DFT results

* tetragonal gallium aluminum nitride (Ga<sub>2</sub>AlN<sub>3</sub>) (space group #119), pressure: 5 GPa: GW (G₀W₀@r²SCAN) computed band-gap energy 4.25 eV [measured: Ga2AlN3 (alloy, P63mc): band gap = 4.09 eV (film, photoluminescence peak)]
* CoAg2Cu (space group P4/mmm): HSE12s computed band-gap energy 0.00 eV
* orthorhombic intermetallic Ta<sub>3</sub>Ag<sub>2</sub> (space group #69): DFT (LDA) computed band-gap energy 0.00 eV
* ScFePt2 (space group C2/m): HISS computed band-gap energy 0.00 eV
* trigonal gallium aluminum antimonide (GaAl<sub>2</sub>Sb<sub>3</sub>) (space group #156): RS-DDH computed band-gap energy 0.91 eV
* rhombohedral Ta<sub>2</sub>CSn (space group #166): optB86b-vdW computed band-gap energy 0.00 eV
* B8 BaO, uniaxial ε_[1-100] = +2.4%, ε<sub>⊥</sub> = 0: WC computed band-gap energy 2.35 eV [measured: unstrained BaO (rocksalt, Fm-3m): band gap = 4.0 eV]
* rhombohedral Y<sub>2</sub>CO (space group #166): BLYP computed band-gap energy 0.00 eV
* stannite-type Cu<sub>2</sub>ZnSnSe<sub>4</sub>, uniaxial ε_[110] = -2.4%, ε<sub>⊥</sub> = 0: hybrid DFT (HSE06) computed band-gap energy 0.70 eV [measured: unstrained Cu2ZnSnSe4 (tetragonal, I-4): band gap = 1.0 eV]
* rhombohedral ordered Mg<sub>0.6</sub>Zn<sub>0.4</sub>S<sub>0.6</sub>Se<sub>0.4</sub> (space group #160), pressure: 2 GPa: hybrid DFT (HSE06) computed band-gap energy 3.27 eV
* orthorhombic GeB (space group #45): DFT (PBEsol) computed band-gap energy 0.00 eV
* tetragonal CuIn<sub>2</sub>AsSe<sub>2</sub> (space group #119), (001)-plane biaxial strain: -3%: DFT (PBEsol) computed band-gap energy 0.00 eV